| Crystal | Space group | Case | Functional | Remark | Result | lab value |
|---|---|---|---|---|---|---|
| pyrite-type magnesium ditelluride | - | - | DFT (PBEsol) | - | calculated density 5.412 g/cc; avg. NN distance r_NN 2.822 Å; lattice parameter along the a axis 7.000 Å; mean bond length between the Mg site and its 6 nearest neighbours 2.928 Å | a = 7.025 Å (diffraction) |
| T2-Al2MgC2 | - | - | PBEsol+D3(BJ) | - | calculated direct gap E_g,dir 2.916 eV | - |
| NiW | Pm-3m, #221 | - | PET-OMat-S (machine-learned potential) | - | mean atomic volume 13.5 A^3/atom | - |
| zinc(II) oxide | F-43m, #216 | +1.5% biaxial strain in the (111) plane | HSE06@PBE | - | calculated energy gap 2.36 eV | unstrained ZnO (zinc blende, F-43m): band gap = 3.27 eV |
| half-Heusler TiNiSn | F-43m | at 5 GPa | MS2 | - | calculated energy gap 0.44 eV | - |
| zinc telluride | - | - | DFT (PBEsol) | - | lattice parameter along the a axis 6.068 Å; calculated density 5.738 g/cc; avg. NN distance r_NN 2.627 Å; avg. distance from Zn to its 4 NNs 2.627 Å | a = 6.103 Å (cubic), density = 5.636 g/cm³ (cubic, single crystal, 298 K) |
| L11 CuPt | R-3m, #166 | +2% biaxial strain in the (0001) plane | DFT (PBEsol) | - | lowest zone-centre optic mode frequency (negative when imaginary) 120.9 cm^-1; ab-plane electron-phonon resistivity at room temperature 3.102 μΩ cm; phonon-induced electrical resistivity in the c direction at room temperature 5.827 μΩ cm; λ_ep 0.153; electron mean free path λ (300 K) 26.36 nm | - |
| Al2GaN3 | I-4m2, #119 | - | PET-OMat-S (machine-learned potential) | - | heat of formation -1.13 eV per atom | - |
| rock-salt calcium telluride | - | at 1.5 GPa | DFT (PBEsol) | - | m_e* 0.31 m_e | - |
| CdBeSSe | P3m1, #156 | - | DFT (PBEsol) | doubtful | orientationally averaged electronic relative permittivity ε_r,∞ 6.716; mean phonon thermal conductivity κ_ph at a temperature of 300 K 4.298 W m-1 K-1; κ_ph(300 K) perpendicular to the c axis 4.226 W m-1 K-1; lattice thermal conductivity κ_L along c at room temperature 4.443 W m-1 K-1; isotopically pure lattice thermal conductivity κ_pure at room temperature, averaged over x, y and z 4.356 W m-1 K-1; directionally averaged long-wavelength refractive index 2.592 | - |
| MoWCSi | P3m1, #156 | - | r2SCAN meta-GGA | - | heat of formation -0.04 eV per atom | - |
| YKS2 | R-3m, #166 | +1.5% biaxial strain in the (0001) plane, other dimensions held | DFT (PBEsol) | - | average in-plane normal stress (+ tensile, − compressive) 1.740 GPa | - |
| B2AsBi | P-4m2, #115 | - | DFT (PBEsol) | without LO-TO splitting | top zone-centre optical mode 635 cm^-1 | - |
| A15 AlMo3 | Pm-3n, #223 | - | r2SCAN meta-GGA | - | mean atomic volume 15.1 A^3/atom | - |
| molybdenum | - | - | vdW-DF-C09 | - | mean atomic volume 15.5 A^3/atom | volume = 15.58 Å³/atom (diffraction) |
| calcium disilicide | I4/mmm, #139 | - | rev-vdW-DF2 | - | mean atomic volume 23.0 A^3/atom | CaSi2 (P-3m1): volume = 22.25 Å³/atom (diffraction) |